Simulation summary

PET-OMat-S (machine-learned potential) gives molybdenum (Im-3m) (-0.5% axial strain in the [110] direction) an atomic volume of 15.8 A^3/atom. When unstrained Mo (Im-3m) is measured, the volume is 15.57 Å³/atom (diffraction).
SevenNet-0 (machine-learned potential) gives NbPt (Pmma) (+1.6% axial strain in the [001] direction) an atomic volume of 16.7 A^3/atom.
HSE06 gives BaZnGe (P6_3/mmc) an atomic volume of 28.0 A^3/atom. When it is measured, the volume is 27.68 Å³/atom (diffraction).
HSE06 predicts that TiCoPtGa (I-4m2) (pressurized to 8 GPa) has an atomic volume of 13.0 A^3/atom.
EAM (force field) predicts that CoCuPd8 (Cmmm) has an atomic volume of 14.2 A^3/atom.
PBEsol predicts that GaNbO4 (Cmcm) has an atomic volume of 12.5 A^3/atom. When GaNbO4 (C2) is measured, the volume is 12.59 Å³/atom (diffraction).
r2SCAN predicts that YRhF6 (R-3) has an atomic volume of 14.7 A^3/atom.
r2SCAN gives Ba4Hf3O10 (I4/mmm) (pressurized to 4 GPa) an atomic volume of 15.1 A^3/atom.
HSE06 predicts that InAl2SbAs2 (Immm) has an atomic volume of 21.7 A^3/atom.
PBEsol gives YInSc2Te2 (P4mm) ((001) in-plane biaxial strain of +1.6%) an atomic volume of 25.9 A^3/atom.
HSE06 gives FeSi4 (Fmmm) an atomic volume of 13.9 A^3/atom.
optB88-vdW predicts that SnGe2As3 (Cm) has an atomic volume of 26.3 A^3/atom.
PBEsol gives Au2Ag2In (C2/m) an atomic volume of 17.6 A^3/atom.
mBEEF gives FePdNi4 (F-43m) an atomic volume of 11.7 A^3/atom.
r2SCAN predicts that ScBi2SbS6 (P1) (-1.2% axial strain in the [001] direction) has an atomic volume of 26.3 A^3/atom.
PBEsol gives TiCrNiAl (F-43m) (+1.2% axial strain in the [001] direction) an atomic volume of 12.8 A^3/atom.